Simulation summary

With PBEsol, we obtain for the Co$_2$NiSi$_6$(100) surface (I4/mmm) (3.8 Å thick film) an electron work function of 4.81 eV.

Calculations on a (110) film of CoFe (about 8 Å thick, with Ti for the outermost Fe) with PBEsol yield an electron work function of 4.34 eV.

Calculations on a (001) film of TiRuGe (about 12 Å thick (on the ordered crystal's own axes), with Si for the outermost Ti) with PBE yield an electron work function of 4.95 eV.

Calculations on the MnFe$_2$Co(110) surface (P4mm) (7.9 Å thick film) with PBEsol yield an electron work function of 4.92 eV.

Measurements on GeSe (Pnma) find a work function of 5.27 eV (photoemission). With rVV10, we obtain for a 2D sheet of rhombohedral germanium(II) selenide (layer count 5) (remark: doubtful) an electron work function of 5.36 eV.

With PBEsol, we obtain for the Hf$_2$CH(11$\bar{2}$0) surface (R$\bar{3}$m) (4.9 Å thick film) an electron work function of 3.45 eV.

With PBE, we obtain for the CaMn$_2$P$_2$(11$\bar{2}$0) surface (P$\bar{3}$m1) (7.5 Å thick film) an electron work function of 3.30 eV.

Calculations on the (101) surface of C16 Zr2Ni (I4/mcm) (8.2 Å film) with r²SCAN yield an electron work function of 3.50 eV.